First-principles data

monoclinic BaMgSeTe [Pm] / r²SCAN / mean separation ⟨d⟩ between tellurium and its 3 closest neighbors 2.989 Å / mean separation ⟨d⟩ between selenium and its 3 closest neighbors 2.911 Å
tetragonal Cd₃Sn [P4/mmm], on the lattice of In3Sn / DFT-LDA (remark: doubtful) / near-Fermi-level density of states (DOS, window half-width ≈ 0.2 eV) 0.448 states/eV per atom / ⟨vF⟩ 11.95 10⁵ m/s
tetragonal CaMo₂O₈Zn [I4̄] / MACE-MPA-0 (machine-learned potential) / V/N 12.6 Å3/atom
LiAuO2 [Cmcm] / PBEsol+D3(BJ) / theoretical minimum direct energy gap 0.911 eV
CdCu3O4 [R3m] / PET-OMat-S (machine-learned potential) (remark: without LO-TO splitting) / highest-frequency Γ mode without LO–TO splitting 483 cm^-1
trigonal CMo₃N₃Ta [P3m1] / DFT-LDA (remark: doubtful: it includes the strain energy of another functional's geometry) / formation enthalpy -0.59 eV/atom
trigonal C₂HfMo₃N₂ [P3m1] / RPA@r2SCAN / formation enthalpy -0.35 eV/atom
rhombohedral Ba₂LaO₆Ru [R3̄], +0.75% biaxial strain in the (0001) plane / r2SCAN+rVV10 (remark: not the ground state) / maximum local spin moment 2.089 μ_B; vs experiment: unstrained Ba2LaO6Ru (P-1): ordered moment 1.96 μB (powder, for Ru, neutron diffraction)
orthorhombic BIn₂N₂P [Imm2] / GGA-PBEsol / formation enthalpy -0.17 eV/atom
CaLaNi2Si4 [Amm2], +2% biaxial strain in the (100) plane / GGA-PBEsol (remark: without LO-TO splitting) / highest-frequency Γ mode without LO–TO splitting 387 cm^-1
rhombohedral F₆NiTl [R3̄] / r²SCAN (remark: without LO-TO splitting) / highest-frequency Γ mode without LO–TO splitting 532 cm^-1
tetragonal AgCdTiZn [P4mm] / PET-OMAD-S (machine-learned potential) (remark: without LO-TO splitting) / highest-frequency Γ mode without LO–TO splitting 226 cm^-1
orthorhombic CdO₃Si [Ibam], on the lattice of ZnSiO3 / GW (G0W0@r2SCAN) / theoretical minimum direct energy gap 4.772 eV; vs experiment: unstrained CdO3Si (P21/c): band gap 5.1 eV (powder, 10 K, synchrotron UV-VUV luminescence excitation edge)
TiPdGe [P-62m], +3.6% biaxial strain in the (0001) plane / GGA-PBEsol (remark: without LO-TO splitting) / highest-frequency Γ mode without LO–TO splitting 257 cm^-1
rhombohedral Cd₃Hg₂SeTe₄ [R3m] / GGA-PBEsol / lowest optical phonon frequency at Γ (imaginary shown as negative) 16.74 cm^-1
rhombohedral Pb₃SeSn₂Te₄ [R3m] / GGA-PBEsol / V/N 31.4 Å3/atom
tetragonal B₇N₅P₂ [I4̄m2] / PET-OMat-S+D3(BJ) (machine-learned potential) / V/N 7.3 Å3/atom
cubic HfRe [Pm3̄m] / SevenNet-0 (machine-learned potential) / V/N 17.7 Å3/atom
tetragonal GaZnZr₄ [I422] / PET-OMAD-S (machine-learned potential) / formation enthalpy -0.34 eV/atom
CuNiGaAl [P4mm] / SCAN / near-Fermi-level density of states (DOS, window half-width ≈ 0.2 eV) 0.224 states/eV per atom / ⟨vF⟩ 9.159 10⁵ m/s
Ba3SrGe2S8 [Pm] / GGA-PBEsol / hole conductivity effective mass (directional harmonic mean) 0.558 m_0
orthorhombic KRbSe [Pnma] / GGA-PBEsol / B0 18 GPa
tetragonal AsCuPd [P4/nmm] / r²SCAN / near-Fermi-level density of states (DOS, window half-width ≈ 0.2 eV) 0.460 states/eV per atom / direction-averaged Drude plasma frequency 6.864 eV / ωp (basal plane) 7.312 eV / Drude plasma energy ħω_p along the c axis 5.864 eV / ρ × λ (directional average) 8.441 10⁻¹⁶ Ω m² / basal-plane ρλ 7.520 10⁻¹⁶ Ω m²
tetragonal BeCd₃O₄ [I4̄2m], on the lattice of BeZn3O4 / r2SCAN+D3(BJ) / lowest optical phonon frequency at Γ (imaginary shown as negative) -109.2 cm^-1
HfSnSi2CGe3 [Cm] / PET-MAD-S 1.6 (machine-learned potential) / VRH shear modulus G 40.42 GPa / Young's modulus (Voigt–Reuss–Hill average) 103.7 GPa / Poisson's ratio from the Hill-averaged bulk and shear moduli 0.283 / longitudinal sound speed in the polycrystalline material 4.699 km s⁻¹ / transverse sound velocity vt of the polycrystalline aggregate 2.586 km s⁻¹ / Debye temperature derived from elastic moduli 316.0 K
monoclinic AuNb₃Ta [Cm] / r²SCAN / near-Fermi-level density of states (DOS, window half-width ≈ 0.4 eV) 0.896 states/eV per atom / largest normal-mode wavenumber at the simulation cell's Brillouin-zone center 225.5 cm^-1 / Ta₄Au–Nb₄Au mixing energy (I4/m endmembers as reference) 0.473 meV atom⁻¹
hexagonal Al₃Hf₂MnTi [P6mm] / LDA+SOC / near-Fermi-level density of states (DOS, window half-width ≈ 0.4 eV) 0.840 states/eV per atom / maximum local spin moment 1.771 μ_B / max. abs. orbital moment on a single atom 0.033 μ_B
monoclinic Ge₃SSe₃Sn₃Te₂ [Cm] / r²SCAN / V/N 27.3 Å3/atom
tetragonal KLiNaS₄V [I4̄] / WC / formation enthalpy -1.16 eV/atom
ZrAuAl [F-43m] / HSE / theoretical band gap 0.90 eV
MoAl7 [P2/m] / GGA-PBEsol / lowest optical phonon frequency at Γ (imaginary shown as negative) 99.91 cm^-1 / mean free path le of conduction electrons at room temperature 5.635 nm
tetragonal Au₅LaZn [I4̄m2] / PET-OMat-S (machine-learned potential) / B0 104 GPa